{"compound": "Hg2WO2(TeO3)2", "space_group": "C2/c", "method": "DFT-HSE06", "theoretical E_g (direct) [eV]": 4.29, "theoretical band-gap energy (incl. SOC) [eV]": 4.25, "ρ_calc [g/cc]": 5.95, "energy relative to competing phases [meV/atom]": 36}
{"compound": "HgPtS2", "space_group": "C2/m, #12", "method": "DFT-HSE06", "theoretical E_g (direct) [eV]": 2.41, "ρ_calc [g/cc]": 7.99, "energy relative to competing phases [meV/atom]": 33}
{"compound": "Rb3As2Cl9", "space_group": "P-3m1, #164", "method": "DFT-HSE06", "theoretical E_g (direct) [eV]": 3.06}
{"compound": "MgOsZnH6", "space_group": "F-43m", "method": "DFT-HSE06", "theoretical E_g (direct) [eV]": 4.36}
{"compound": "LaGaOI2", "space_group": "P4/nmm, #129", "method": "rev-vdW-DF2", "theoretical E_g (direct) [eV]": 2.07}
{"compound": "RbPt2Se3", "space_group": "R-3m", "method": "DFT-HSE06", "theoretical E_g (direct) [eV]": 1.68}
{"compound": "MgGa2As2Se2S2", "space_group": "P-3m1", "method": "DFT-HSE06", "theoretical E_g (direct) [eV]": 0.99}
{"compound": "lead bromide (PbBr2)", "space_group": "P-62m, #189", "experimental value": "PbBr2 (Pnma): band gap = 4.1 eV (8 K, two-photon excitation spectroscopy)", "method": "DFT-HSE06", "theoretical E_g (direct) [eV]": 3.33}
{"compound": "delafossite copper gallium oxide", "space_group": "R-3m, #166", "experimental value": "CuGaO2 (Pna21): band gap = 1.47 eV (powder, diffuse reflectance absorption edge)", "method": "r²SCAN+rVV10", "theoretical E_g (direct) [eV]": 2.22}
{"compound": "NaAs3O4Cl2", "space_group": "P1, #1", "method": "DFT-HSE06", "theoretical E_g (direct) [eV]": 4.14}
{"compound": "Ba5Zr2O9", "space_group": "P2/c, #13", "method": "DFT-HSE06", "theoretical E_g (direct) [eV]": 4.60}
{"compound": "Cu2GaAlTe4", "space_group": "I-4, #82", "experimental value": "Cu2GaAlTe4 (alloy, I-42d): band gap = 1.42 eV (nanostructure)", "method": "DFT-HSE06", "theoretical E_g (direct) [eV]": 1.68, "ρ_calc [g/cc]": 5.51, "energy relative to competing phases [meV/atom]": 0}
{"compound": "Cs2NaBAs2", "space_group": "Immm", "method": "r²SCAN+rVV10", "theoretical E_g (direct) [eV]": 1.37}
{"compound": "Rb2Cd3O4", "space_group": "C2/c, #15", "method": "DFT-HSE06", "theoretical E_g (direct) [eV]": 2.06}
{"compound": "CsCu3TiSe4", "space_group": "P2_1/m, #11", "method": "DFT-r2SCAN", "theoretical E_g (direct) [eV]": 1.65}
{"compound": "YCF2", "space_group": "R-3m, #166", "method": "DFT-HSE06", "theoretical E_g (direct) [eV]": 5.92}
{"compound": "Cu4TiSe4", "space_group": "P-43m, #215", "experimental value": "smallest direct gap = 1.35 eV (cubic, Cu-disordered, powder, UV-Vis spectrophotometry)", "method": "DFT-HSE06", "theoretical E_g (direct) [eV]": 2.28}
{"compound": "LiSiS", "space_group": "P-3m1, #164", "method": "DFT-HSE06", "theoretical E_g (direct) [eV]": 1.52, "ρ_calc [g/cc]": 1.99, "energy relative to competing phases [meV/atom]": 104}
{"compound": "CsCo2TaS6", "space_group": "P-31m, #162", "method": "DFT-HSE06", "theoretical E_g (direct) [eV]": 1.61}
{"compound": "zinc cyanamide (ZnCN2)", "space_group": "Cmc2_1, #36", "method": "DFT-r2SCAN", "theoretical E_g (direct) [eV]": 4.02}
{"compound": "rubidium peroxide (Rb2O2)", "space_group": "P-62m, #189", "method": "DFT-HSE06", "theoretical E_g (direct) [eV]": 3.83}
{"compound": "TlSr2BiS4", "space_group": "Cmmm, #65", "method": "DFT-HSE06", "theoretical E_g (direct) [eV]": 1.14}
{"compound": "NbReSe4", "space_group": "Pmma, #51", "method": "optB86b-vdW", "theoretical E_g (direct) [eV]": 1.03}
{"compound": "KNaBeH4", "space_group": "P63", "method": "DFT-HSE06", "theoretical E_g (direct) [eV]": 5.85}
{"compound": "silver indium sulfide (AgInS2)", "space_group": "R-3m, #166", "experimental value": "AgInS2 (I-42d): band gap = 1.87 eV (300 K)", "method": "DFT-HSE06", "theoretical E_g (direct) [eV]": 0.91}
{"compound": "BaCdSbH", "space_group": "Pmn2_1, #31", "method": "DFT-HSE06", "theoretical E_g (direct) [eV]": 1.68}
{"compound": "Ruddlesden-Popper barium orthoplumbate", "experimental value": "density = 7.34 g/cm³ (tetragonal)", "method": "DFT-HSE06", "theoretical E_g (direct) [eV]": 3.28, "ρ_calc [g/cc]": 7.37, "energy relative to competing phases [meV/atom]": -25}
{"compound": "BeZnH4", "space_group": "C222_1, #20", "method": "r²SCAN+rVV10", "theoretical E_g (direct) [eV]": 4.63}
{"compound": "LiTe2Cl3", "space_group": "C2/m, #12", "method": "DFT-HSE06", "theoretical E_g (direct) [eV]": 1.33}
{"compound": "Cs2RbK(O2)2", "space_group": "P-6m2, #187", "method": "DFT-HSE06", "theoretical E_g (direct) [eV]": 3.47}
{"compound": "tetragonal scheelite bismuth vanadate", "system": "spin-restricted", "method": "r²SCAN+rVV10", "theoretical E_g (direct) [eV]": 2.45}
{"compound": "BaMg2F6", "space_group": "Fm-3m, #225", "method": "DFT-HSE06", "theoretical E_g (direct) [eV]": 9.72}